Computed values

[PET-OMat-S+D3(BJ) (machine-learned potential)] Tl8C4Te2SeS (#160), -2% (11-20) biaxial strain: volume = 24.5 Å³/atom
[MACE-MPA-0 (machine-learned potential)] YInO3 (#161): volume = 14.1 Å³/atom; vs measured: YInO3 (P63cm): volume 13.86 Å³/atom (diffraction)
[DFT (LDA)] InScZnO4 (#160), uniaxial strain ∥ [11-20]: +2%: volume = 12.3 Å³/atom
[PBE+D3(BJ)] TiPtSe4 (#10), at 8 GPa: volume = 18.4 Å³/atom
[PBE+D3] beta-In2Se3: volume = 25.8 Å³/atom; vs measured: volume 27.85 Å³/atom (diffraction)
[SevenNet-0 (machine-learned potential)] BaSrNbTiO6 (#99), +2.4% (001) biaxial strain: volume = 13.8 Å³/atom
[PET-OMat-S (machine-learned potential)] AgInSn2 (#187), uniaxial strain ∥ [11-20]: -1%: volume = 27.0 Å³/atom
[vdW-DF] Y4BiAsO4 (#12), uniaxial strain ∥ [010]: -1.5%: volume = 20.1 Å³/atom
[PET-OMat-S (machine-learned potential)] Li2BiSbO6 (P4/m): volume = 12.5 Å³/atom
[r2SCAN+rVV10] CuAu-I GaAlAs2: volume = 22.6 Å³/atom
[PET-OMAD-S (machine-learned potential)] BaZrAl4Ge4 (P2/m), -0.5% biaxial strain in the (001) plane: volume = 21.1 Å³/atom
[PET-OMat-S (machine-learned potential)] Sc4YN5 (#139), uniaxial strain ∥ [001]: -1%: volume = 12.2 Å³/atom
[PW91] NbN (#225): volume = 11.1 Å³/atom; vs measured: volume 10.52 Å³/atom (diffraction)
[SevenNet-l3i5 (machine-learned potential)] CoInO3 (#155), at 4 GPa: volume = 10.6 Å³/atom
[DFT-PBEsol] Co2Ni2Cu (#166), +3% (0001) biaxial strain: volume = 11.0 Å³/atom
[PET-OMat-S (machine-learned potential)] Mn2SeTe (#10), uniaxial strain ∥ [001]: -1.5%: volume = 22.1 Å³/atom
[DFT-PBEsol] high quartz (SiO2), +1.5% (0001) biaxial strain: volume = 14.0 Å³/atom; vs measured: unstrained SiO2 (P6222): volume 13.23 Å³/atom (diffraction)
[PET-OMat-S (machine-learned potential)] RuGe (Pm-3m), -1.2% uniaxial strain along [001]: volume = 13.9 Å³/atom
[SevenNet-l3i5 (machine-learned potential)] Li2ScTa (#25): volume = 19.0 Å³/atom
[PET-OMat-S (machine-learned potential)] LaRhSi3 (#107): volume = 18.1 Å³/atom
[DFT-PBE] Dy4Rh6CoSi6 (#229): volume = 16.7 Å³/atom
[SevenNet-l3i5+D3(BJ) (machine-learned potential)] InGaO3 (R3c), R3 order with 100% unlike pairs: volume = 11.3 Å³/atom; vs measured: InGaO3 (P63/mmc): volume 11.42 Å³/atom (diffraction)
[MACE-MPA-0 (machine-learned potential)] Cs2PdI6 (#139): volume = 45.0 Å³/atom
[DFT (LDA)] In2AlP3 (#119): volume = 23.4 Å³/atom
[PBEsol+U] Pb2BiTaO6 (#123): volume = 15.0 Å³/atom
[DFT (r2SCAN)] half-Heusler MgPtSb: volume = 20.7 Å³/atom
[PET-OMat-S (machine-learned potential)] Ta2Mo3Co3 (#38), at 5 GPa: volume = 14.2 Å³/atom
[DFT-PBEsol] Hf5Ti3N8 (#12): volume = 10.6 Å³/atom
[DFT (LDA)] MgZnO2 (#115), -2% (001) biaxial strain: volume = 11.2 Å³/atom
[DFT-PBE] ScGeSbTe4 (#119), +1.5% (001) biaxial strain: volume = 31.9 Å³/atom
[DFT-PBEsol] hexagonal CdTe (#186), +0.8% (0001) biaxial strain: volume = 34.2 Å³/atom; vs measured: unstrained CdTe (F-43m): volume 34.01 Å³/atom (diffraction)
[DFT-PBEsol] Pb6SnS7 (#148), uniaxial strain ∥ [11-20]: -2%: volume = 25.2 Å³/atom